Q: What does PBEsol give for Si substituting for P (site 1 of 4) in Ga5AlP6 (space group Pmm2) (1 in 12)?
A: The calculated largest eigenvalue gap in the neighborhood of the Fermi level is 0.973 eV and the calculated HOMO-LUMO energy gap ΔEHL is 0.000 eV.

Q: What does GW (G0W0@r2SCAN) give for S substituting for O (6-fold site) in Sr6ZrO8 (space group Fm-3m) (3.12% S)?
A: The calculated largest eigenvalue gap in the neighborhood of the Fermi level is 5.131 eV and the calculated HOMO-LUMO energy gap ΔEHL is 5.131 eV.

Q: What does evGW0@r2SCAN give for tellurium at the iodine position (Te_I) in orthorhombic INZn2 (space group Pnma, orthorhombic) (1-in-8 replacement)?
A: The calculated largest eigenvalue gap in the neighborhood of the Fermi level is 1.416 eV and the calculated HOMO-LUMO energy gap ΔEHL is 1.416 eV.

Task: estimate the PBEsol result for antimony at the lead position (Sb_Pb) in triclinic AuNaPbSe2 (space group P-1, triclinic) (1-in-6 replacement).
Answer: calculated largest eigenvalue gap in the neighborhood of the Fermi level 0.387 eV and calculated HOMO-LUMO energy gap ΔEHL 0.000 eV

Q: What does r2SCAN give for Fr4ZnP2 (space group R-3m)?
A: The calculated largest eigenvalue gap in the neighborhood of the Fermi level is 0.645 eV and the calculated HOMO-LUMO energy gap ΔEHL is 0.645 eV.

Q: What does PBEsol give for S substituting for O (next to 3 Ge) in GeSiO4 (space group Pmmm) (1 in 32)?
A: The calculated largest eigenvalue gap in the neighborhood of the Fermi level is 2.191 eV and the calculated HOMO-LUMO energy gap ΔEHL is 2.191 eV.

Task: estimate the WC result for a neutral oxygen monovacancy (V_O) (3-fold site) in monoclinic MgO6PoSr2 (space group C2/m, monoclinic) (periodic cell with 30 atoms).
Answer: calculated largest eigenvalue gap in the neighborhood of the Fermi level 1.259 eV and calculated HOMO-LUMO energy gap ΔEHL 0.785 eV

Q: What does HSE06+D3(BJ) give for 3R-MoS2 (space group R3m)?
A: The calculated largest eigenvalue gap in the neighborhood of the Fermi level is 1.231 eV and the calculated HOMO-LUMO energy gap ΔEHL is 1.231 eV.

Q: What does HSE06 give for a neutral Cd vacancy (site 3 of 3) in MgCd3Zn2O6 (space group Pm) (24-atom cell) (remark: doubtful)?
A: The calculated largest eigenvalue gap in the neighborhood of the Fermi level is 1.128 eV.

Task: estimate the PBEsol result for Mg3S2Se (space group Cc).
Answer: calculated largest eigenvalue gap in the neighborhood of the Fermi level 2.931 eV and calculated HOMO-LUMO energy gap ΔEHL 2.931 eV

Task: estimate the SCAN result for a neutral arsenic monovacancy (V_As) in orthorhombic AlAsGa3P3 (space group Pmm2, orthorhombic) (periodic cell with 32 atoms).
Answer: calculated largest eigenvalue gap in the neighborhood of the Fermi level 0.317 eV and calculated HOMO-LUMO energy gap ΔEHL 0.000 eV

Q: What does evGW0@PBEsol give for tetragonal GeSi (space group P-4m2, tetragonal)?
A: The calculated largest eigenvalue gap in the neighborhood of the Fermi level is 0.623 eV and the calculated HOMO-LUMO energy gap ΔEHL is 0.623 eV.
As measured, Si0.5Ge0.5 (alloy, amorphous) has an optical gap of 1.45 eV (film, hydrogenated a-Si,Ge:H, about 50 at.% Ge, glow discharge, Tauc plot).

Q: What does r2SCAN give for ruthenium at the tin position (Ru_Sn) in kesterite-type Cu2S4SnZn (1-in-4 replacement)?
A: The calculated largest eigenvalue gap in the neighborhood of the Fermi level is 0.531 eV and the calculated HOMO-LUMO energy gap ΔEHL is 0.531 eV.

Q: What does vdW-DF-cx give for selenium at the oxygen position (Se_O) in ilmenite-type LiNbO3 (space group R-3, rhombohedral) (1-in-24 replacement)?
A: The calculated largest eigenvalue gap in the neighborhood of the Fermi level is 2.476 eV and the calculated HOMO-LUMO energy gap ΔEHL is 2.476 eV.
As measured, undoped LiNbO3 (R3c) has a band gap of 4.0 eV (approximate value).

Task: estimate the HSE06 result for nickel at the platinum position (Ni_Pt) in 1T-PtS2 (1-in-9 replacement).
Answer: calculated largest eigenvalue gap in the neighborhood of the Fermi level 0.912 eV and calculated HOMO-LUMO energy gap ΔEHL 0.912 eV
When undoped PtS2 (P-3m1) is measured, the band gap is 0.7 eV (powder, quoted from Hulliger).

Q: What does DD-RSH-CAM give for cubic O3W?
A: The calculated largest eigenvalue gap in the neighborhood of the Fermi level is 2.038 eV and the calculated HOMO-LUMO energy gap ΔEHL is 2.038 eV.
Experiment gives O3W (P21/c) a band gap of 2.7 eV (indirect).